formula & space group & case & method & remark & result & measured \\
\hline
scheelite SrWO4 & I41/a & on the r2SCAN+rVV10 structure & r²SCAN & of the electrons alone, at long wavelengths & refractive index 1.84; birefringence 0.0103 & refractive index = 1.8678 (scheelite, single crystal, at 808 nm, along c, minimum deviation prism) \\
MoPt2-type VPt$_2$ & Immm, #71 & - & revTPSS & - & spin moment of V 0.00 μB & - \\
alpha-bismuth oxide & - & - & AM05 & - & volume 16.6 Å³/atom & volume = 16.47 Å³/atom (diffraction) \\
triclinic niobium pentabromide & P-1, #2 & geometry: r2SCAN-rVV10 & B3LYP & it relaxed far from the starting structure & calculated least direct gap 2.86 eV & - \\